DFT results

We ran DD-RSH-CAM with spin-orbit coupling on Zn$_{4}$Sn$_{3}$O$_{10}$ (Pmn2$_{1}$, orthorhombic) and found that its computed E$_{gap}$ is 3.7 eV. We ran r2SCAN+D4 on LiSe (P6$_{3}$/mmc, hexagonal) and found that its magnetization M is 0.0 μB per atom. When Cu$_{2}$MgO$_{4}$ (I4$_{1}$/amd, tetragonal) is calculated with AMSET without the carriers' screening of phonons (r2SCAN's bands fitted to HSE06's, with spin-orbit coupling), the POP share of the total electron scattering rate at 600 K (pure crystal) is 97 %, the ratio of the maximum n-type power factor along the best axis to the worst-axis power factor at the same carrier concentration (AMSET, 600 K) is 297.4, the maximum n-type power factor along the best axis at 600 K (AMSET) is 23.7 μW/(cm K²), the n-type electrical conductivity from AMSET at a carrier density of 10¹⁹ cm⁻³ and T = 600 K is 7 S/cm and the AMSET carrier mobility at an n-type doping level of 10¹⁹ cm⁻³ and T = 600 K is 5 cm2/V·s. When BiVO$_{4}$ (Pbcn, orthorhombic) is calculated with r2SCAN+U, the V/N is 13 Å³ per atom. Measurements on it find a volume of 13.46 Å³/atom (diffraction). We ran HSE06 with spin-orbit coupling on LuBiAlTe$_{3}$ (P$\bar{3}$m1, trigonal) and found that its Weyl node separation (nodes closest to E$_{F}$, HSE06) is 0.00 Å⁻¹ and its log₁₀(n$_{e}$/cm⁻³) at room temperature from HSE06 is 17.2. We ran HSE06 on Sr$_{6}$La$_{2}$Al$_{4}$O$_{15}$ (Cc, monoclinic) and found that its energy relative to competing phases is 28 meV atom⁻¹. We ran Boltzmann equation in r2SCAN+U on GaMoO$_{4}$ (I4$_{1}$md, tetragonal) (remark: without scattering by spins) and found that its κ$_{lat}$ anisotropy ratio (max/min) at room temperature from BTE calculations using r2SCAN with a Hubbard U correction is 1.02, its r2SCAN+U BTE phonon thermal conductivity κ$_{ph}$ in the direction of poorest heat conduction at room temperature is 12.10 W m-1 K-1 and its average lattice thermal conductivity at room temperature (r2SCAN+U) is 12.16 W m-1 K-1. When Ge$_{2}$AsSe (R$\bar{3}$m, rhombohedral) is calculated with r2SCAN, the current spin polarisation (positive for majority spin) is 0.00 %, the minimum plasma frequency over all directions is 6.89 eV, the max. eigenvalue of the ω$_{p}$ tensor is 7.56 eV, the ρ$_{0λ}$ is 8.8 10⁻¹⁶ Ω m², the best-axis resistivity scaling figure of merit ρ$_{0}$ × λ is 8.4 10⁻¹⁶ Ω m² and the ρλ along the worst axis is 9.7 10⁻¹⁶ Ω m². We ran r2SCAN, from the Fermi surface on YScPo$_{2}$ (P$\bar{3}$m1, trigonal) and found that its directionally averaged Drude plasma energy is 2.80 eV. When K$_{2}$NaSbSeS$_{3}$ (Pnma, orthorhombic) is calculated with r2SCAN+rVV10, the computed E$_{gap}$ is 2.1 eV. When CdIn$_{2}$Sn (P4/mmm, tetragonal) is calculated with r2SCAN+rVV10, the crystal density is 7.63 g/cc, the energy relative to competing phases is 70 meV atom⁻¹, the cohesive energy E$_{c}$ is 2.45 eV per atom and the total DOS at the Fermi energy is 0.42 per eV per atom. We ran r2SCAN on the (102) surface of TaNbFeOsSb2 (Pmm2) (no spin) (remark: may be polar) and found that its surface energy σ is 2.3 J/m^2.